* NaAlSe2 [C2/c], Sb substituting for Se, 1 in 16: DFT-HSE06 calculated maximum gap around the Fermi energy 1.628 eV, calculated energy gap between occupied and unoccupied states 1.113 eV, M$_{tot}$ per cell 1 Bohr magnetons, maximum local spin moment 0.475 Bohr magnetons
* orthorhombic Zn$_4$As$_2$Se [Cmcm]: DFT-HSE06 calculated maximum gap around the Fermi energy 1.125 eV, calculated energy gap between occupied and unoccupied states 1.125 eV
* monoclinic ZrHfGe$_2$O$_8$ [Pm], neutral oxygen vacancy (site 6 of 8), 24-atom cell: LAK calculated maximum gap around the Fermi energy 2.560 eV, calculated energy gap between occupied and unoccupied states 2.560 eV
* orthorhombic Zr$_2$CaTeO$_8$ [Cmmm]: DD-RSH-CAM calculated maximum gap around the Fermi energy 5.541 eV, calculated energy gap between occupied and unoccupied states 5.541 eV
* orthorhombic rubidium potassium gold phosphide (RbKAuP) [Ama2], neutral gold on the potassium site, 32-atom cell: r2SCANh+SOC calculated maximum gap around the Fermi energy 1.602 eV, calculated energy gap between occupied and unoccupied states 1.602 eV
* triclinic AlGa$_5$PSb$_5$ [P1]: DFT-HSE06 calculated maximum gap around the Fermi energy 0.293 eV, calculated energy gap between occupied and unoccupied states 0.293 eV
* trigonal magnesium niobium oxide (Mg$_3$Nb$_6$O$_{11}$) [P$\bar{3}$m1]: DFT-r2SCAN calculated maximum gap around the Fermi energy 0.494 eV, calculated energy gap between occupied and unoccupied states 0.494 eV
* orthorhombic indium monosulfide (InS) [Pnnm], substitutional germanium on the sulfur site, 1 in 16: DFT-HSE06 calculated maximum gap around the Fermi energy 1.852 eV, calculated energy gap between occupied and unoccupied states 1.852 eV [expt.: undoped InS (orthorhombic, Pnnm): band gap 2.07 eV (4.2 K)]
* monoclinic Al$_2$InBP$_4$ [C2]: DFT-HSE06 calculated maximum gap around the Fermi energy 1.230 eV, calculated energy gap between occupied and unoccupied states 1.230 eV
* scheelite-type barium molybdate, substitutional erbium on the molybdenum site, 1 in 4: DFT-PBEsol calculated maximum gap around the Fermi energy 2.538 eV, calculated energy gap between occupied and unoccupied states 0.253 eV [expt.: BaMoO4 (I41/a): optical gap 4.43 eV (at an unstated temperature, by optical absorption, on a single crystal)]
* monoclinic TiSi$_7$C$_8$ [Cm], neutral carbon vacancy (site 4 of 8), 32-atom cell: r2SCAN+D3(BJ) calculated maximum gap around the Fermi energy 1.003 eV, calculated energy gap between occupied and unoccupied states 0.000 eV
* LT-PtTiGe, substitutional lutetium on the titanium site, 1 in 8: B3PW91 calculated maximum gap around the Fermi energy 1.304 eV, calculated energy gap between occupied and unoccupied states 0.000 eV
* In2Ga2SeTe3 [P3m1], neutral Se vacancy, 32-atom cell: r2SCAN50 (remark: doubtful) calculated maximum gap around the Fermi energy 2.296 eV, calculated energy gap between occupied and unoccupied states 2.296 eV
* monoclinic NbCsP$_2$O$_8$ [C2/m]: DFT-r2SCAN calculated maximum gap around the Fermi energy 3.186 eV, calculated energy gap between occupied and unoccupied states 3.186 eV
* double perovskite strontium aluminum tantalate: MS1 calculated maximum gap around the Fermi energy 3.993 eV, calculated energy gap between occupied and unoccupied states 3.993 eV
* monoclinic lead selenate, neutral lead vacancy, 24-atom cell: DFT (LDA) calculated maximum gap around the Fermi energy 2.116 eV, calculated energy gap between occupied and unoccupied states 0.588 eV [expt.: undoped PbSeO4 (P21/c): band gap 4.3 eV (powder, diffuse reflectance)]
* HfO2 [Pca21], W substituting for Hf, 1 in 8: DFT-HSE06 (remark: doubtful) calculated maximum gap around the Fermi energy 2.776 eV [expt.: HfO2 (phase not stated): band gap 5.6 eV (approximate, gate dielectric)]
* orthorhombic strontium lead telluride (SrPb$_3$Te$_4$) [Cmmm], substitutional barium on the strontium site, 1 in 4: HLE16 calculated maximum gap around the Fermi energy 1.736 eV, calculated energy gap between occupied and unoccupied states 1.736 eV
* Na2LaBiTe4 [P2/m], Zr substituting for La, 1 in 4: DD-r2SCANH calculated maximum gap around the Fermi energy 1.256 eV, calculated energy gap between occupied and unoccupied states 0.685 eV, M$_{tot}$ per cell 1 Bohr magnetons, maximum local spin moment 0.717 Bohr magnetons
* monoclinic cadmium mercury zinc sulfide (CdHg$_3$ZnS$_5$) [Cm], neutral sulfur vacancy (site 3 of 5), 30-atom cell: r2SCAN+rVV10 calculated maximum gap around the Fermi energy 0.884 eV, calculated energy gap between occupied and unoccupied states 0.884 eV
* pyrite-type SiN$_2$: DFT (LDA) calculated maximum gap around the Fermi energy 5.253 eV, calculated energy gap between occupied and unoccupied states 5.253 eV
* Cs2CoS2F [P-3m1]: WC calculated maximum gap around the Fermi energy 0.855 eV, calculated energy gap between occupied and unoccupied states 0.855 eV
* orthorhombic lithium calcium antimonide (LiCaSb) [Pnma], substitutional nickel on the lithium site, 1 in 8: vdW-DF (remark: doubtful: the moment doesn't fit the electron count, so bands are partly filled on this k-mesh) calculated maximum gap around the Fermi energy 0.218 eV, calculated energy gap between occupied and unoccupied states 0.000 eV
* monoclinic gold(I) iodide (AuI) [C2/m], neutral gold vacancy (site 2 of 2), 32-atom cell: r2SCAN+D3(BJ) (remark: doubtful: it relaxed to a cell whose proportions differ from the given one's by over 8%) calculated maximum gap around the Fermi energy 1.618 eV, calculated energy gap between occupied and unoccupied states 0.000 eV
* orthorhombic Ag$_3$PSe$_4$ [Pmn2$_1$], substitutional germanium on the silver site (site 2 of 2), 1 in 12: DFT-PBEsol calculated maximum gap around the Fermi energy 0.302 eV, calculated energy gap between occupied and unoccupied states 0.000 eV
* rhombohedral AgCa$_2$O$_6$At [R3]: HSE12 calculated maximum gap around the Fermi energy 3.198 eV, calculated energy gap between occupied and unoccupied states 0.894 eV
* tetragonal zinc orthotitanate, substitutional vanadium on the titanium site, 1 in 4: DFT-HSE06 (remark: doubtful) calculated maximum gap around the Fermi energy 3.000 eV [expt.: undoped Zn2TiO4 (cubic inverse spinel, Fd-3m): optical gap 3.56 eV (direct Tauc plot, phase assigned within multiphase powder, diffuse reflectance Tauc plot)]
* AgCuIn2Se2Te2 [C2]: TPSSh calculated maximum gap around the Fermi energy 0.578 eV, calculated energy gap between occupied and unoccupied states 0.578 eV
* orthorhombic Ga$_3$In$_5$P$_6$Sb$_2$ [Fmm2], substitutional tin on the indium site (next to 4 P), 1 in 10: DFT-HSE06 calculated maximum gap around the Fermi energy 0.708 eV, calculated energy gap between occupied and unoccupied states 0.000 eV
* hexagonal strontium oxychloride (Sr$_4$OCl$_6$) [P6$_3$mc]: DFT (LDA) calculated maximum gap around the Fermi energy 4.646 eV, calculated energy gap between occupied and unoccupied states 4.646 eV
* NaMnGe2O6 [C2/c], N substituting for O (4-fold site), 8.33% N: HISS calculated maximum gap around the Fermi energy 2.924 eV, calculated energy gap between occupied and unoccupied states 2.924 eV, M$_{tot}$ per cell 7 Bohr magnetons, maximum local spin moment 3.556 Bohr magnetons
* In2AlBSb4 [Pmm2], Ga substituting for B, 1 in 4: r2SCAN+D3(BJ) calculated maximum gap around the Fermi energy 0.219 eV, calculated energy gap between occupied and unoccupied states 0.219 eV